ZrO2: monoclinic ZrO2 with 1 Nb added, and 1 O and 1 Zr removed, in charge state +1, structure 46653a by DFT (r2SCAN) → energy difference ΔE with respect to the starting configuration -0.58 eV
BePtCa [P2₁/c] by r²SCAN+rVV10 → ρ 7.51 g/cm³, cohesion energy 4.76 eV per atom, Fermi-level density of states 0.381 per eV per atom
strontium titanate [Cmcm] by hybrid DFT (HSE06) → calculated smallest direct band-gap energy Eg,dir 3.49 eV [observed: SrTiO3 (perovskite, Pm-3m): smallest direct gap = 3.75 eV (ellipsometry)]
Pd₈Zr₄Lu₃ [I4/mmm] by DFT (r2SCAN) → ρ 10.18 g/cm³, E_hull (compound itself excluded from the hull) 27 meV/atom, cohesion energy 5.36 eV per atom, Fermi-level density of states 0.55 per eV per atom
Cd-doped GaSe (10^18.5 cm⁻³) grown at 900 °C with an anion share of 1 by VASP (PBEsol with hybrid band edges) → log₁₀(p/cm⁻³) 16.81, acceptor ionization energy EA 0.177 eV, supersaturation Δμ 0.224 eV
SnLaBaS [Cmcm] by DFT (r2SCAN) → formation enthalpy -1.65 eV per atom
Zn₂B₃O₆ [I4̄3m] by DFT (LDA) → ρ 4.55 g/cm³
dimer-reconstructed HO–Si(NH)–O–Si–CCH surface (strain: +1.5%) by DFT-PBE → combined strain and steric hindrance energy 0.62 eV per dimer
CaAl2ThO6 [Pmn21] by DFT (r2SCAN) → calculated electronic band gap 5.44 eV
PbPtS2 [Cmc21] by DFT (r2SCAN) → net magnetic moment μ 0.00 μB per atom
Tc₂VTi [Fm3̄m] by r²SCAN+rVV10 → net magnetic moment μ 0.00 μB per atom
TaBaSe₃ [P6₃/mmc] by DFT-PBE → calculated electronic band gap 0.00 eV